DFT results

[r²SCAN] orthorhombic ZrHfSrBaO6 (space group Pmmm, No. 47), under uniaxial strain of +0.5% in the [001] direction: ΔE vs. the undeformed cell = 0.272 meV/atom, uniaxial stress (tension positive) = 1.217 GPa
[GGA-PBEsol] Pb2ZrNbO6 (space group P4/mmm), at 20 GPa: lattice constant a = 3.968 Å, c = 7.944 Å, calculated density = 9.219 g/cc, average nearest-neighbor distance = 2.135 Å, min. Nb–1NN distance = 1.945 Å, longest Nb–neighbour distance in the first coordination sphere = 1.984 Å
[GGA-PBEsol] CrB-type CaSi, at 2 GPa: lattice constant a = 4.422 Å, lattice constant b = 10.54 Å, c = 3.832 Å, calculated density = 2.535 g/cc, average nearest-neighbor distance = 2.716 Å, min. Si–1NN distance = 2.413 Å; vs experiment: CaSi (Cmcm): a = 4.59, b = 10.795, c = 3.91 Å (diffraction, on the paper's own axes); CaSi (orthorhombic, Cmcm) at ambient pressure: density = 2.39 g/cm³ (298 K)
[PET-MAD-S 1.6 (machine-learned potential)] W2MoSi6 (space group C222), +1.6% biaxial strain in the (001) plane: volume per atom = 13.6 Å3/atom
[GGA-PBEsol] Sn3Sb2 (space group Pn-3m), +2% biaxial strain in the (001) plane: volume per atom = 35.2 Å3/atom
[PET-MAD-S 1.6 (machine-learned potential)] hexagonal ReMgN2 (space group P63/mmc, No. 194): volume per atom = 9.5 Å3/atom
[GGA-PBE] hexagonal RuVSi (space group P-62m, No. 189): calculated density = 7.293 g/cc, average nearest-neighbor distance = 2.463 Å, lattice constant a = 6.375 Å, c = 3.496 Å, average V-site bond length (15 nearest neighbors) = 2.892 Å
[GGA-PBEsol] Ga4Al2P3As3 (space group Cm), +3% uniaxial strain along [010]: directional harmonic mean hole mass ⟨1/mh*⟩⁻¹ = 0.185 m_e
[revPBE+D3] alpha-InCuSe2: theoretical energy band gap = 0.00 eV; vs experiment: band gap = 1.05 eV (chalcopyrite)
[GGA-PBEsol] Mg4PbSiO8 (space group F-43m): static relative permittivity = 11.3
[GGA-PBE] trigonal Cd2SeTe (space group P3m1, No. 156): enthalpy of formation = -0.52 eV per atom
[GGA-PBEsol] monoclinic Cr2Hg4As3I3 (space group Pm, No. 6), +1.5% (100) biaxial strain: lattice constant a = 7.470 Å, lattice constant b = 4.585 Å, c = 10.68 Å, calculated density = 6.868 g/cc, average nearest-neighbor distance = 2.577 Å, min. Hg–1NN distance = 2.512 Å
[Stillinger-Weber (force field)] tetragonal Hg2TeS (space group P-4m2, No. 115): volume per atom = 29.1 Å3/atom
[GGA-PBE] rhombohedral SnSSe (space group R3m, No. 160), uniaxial strain ∥ [1-100]: +1.6%, transverse dimensions constant: theoretical energy band gap = 0.57 eV; vs experiment: SnSSe (alloy, P-3m1): band gap = 1.59 eV (nanostructure, diffuse reflectance)
[GGA-PBE] BP (space group P63/mmc) (remark: doubtful: it includes the strain energy of another functional's geometry): energy difference ΔE with respect to the zincblende phase = 1194 meV/atom
[GGA-PBEsol] BaCaW2O8 (space group I-4), -1% biaxial strain in the (001) plane: lattice constant a = 5.391 Å, c = 12.03 Å, calculated density = 6.394 g/cc, average nearest-neighbor distance = 1.918 Å, min. W–1NN distance = 1.783 Å, longest W–neighbour distance in the first coordination sphere = 1.787 Å
[PBE+D3(BJ)] rhombohedral Sb2S3 (space group R-3m, No. 166), +1% (0001) biaxial strain, out-of-plane dimension fixed: average nearest-neighbor distance = 2.715 Å, min. Sb–1NN distance = 2.674 Å, longest Sb–neighbour distance in the first coordination sphere = 2.880 Å
[PBE+D4] wurtzite GaP (space group P63mc, No. 186), -0.5% (0001) biaxial strain: directional harmonic mean hole mass ⟨1/mh*⟩⁻¹ = 0.269 m_e, ΔE vs. the undeformed cell = 0.719 meV/atom, average in-plane stress (tensile positive) = -1.034 GPa; vs experiment: unstrained GaP (F-43m): hole mass = 0.5 m_e (mean value)
[SevenNet-l3i5 (machine-learned potential)] trigonal Co7Ge2Si2 (space group P3m1, No. 156): enthalpy of formation = -0.24 eV per atom
[GGA-PBE] monoclinic Ti3HfO8 (space group C2/m, No. 12) (remark: doubtful): conduction-band effective mass = 0.92 m_e
[r²SCAN] hexagonal SnAgAu2 (space group P-6m2, No. 187), -0.8% (0001) biaxial strain: density of states within about 0.2 eV of the Fermi energy = 0.463 states/eV per atom, average Fermi velocity = 8.455 10⁵ m/s, ΔE vs. the undeformed cell = 1.029 meV/atom, average in-plane stress (tensile positive) = -0.504 GPa
[GGA-PBEsol] tetragonal VMnNaF6 (space group P42nm, No. 102), +0.5% (001) biaxial strain: net magnetic moment μ = 0.78 μB per atom
[GGA-PBE] tetragonal CuGe2 (space group I4/mcm, No. 140), initial space group I4/mcm: density of states within about 0.2 eV of the Fermi energy = 0.370 states/eV per atom
[SCAN] rhombohedral Pb2Rh3Se2 (space group R-3m, No. 166): density of states within about 0.2 eV of the Fermi energy = 0.415 states/eV per atom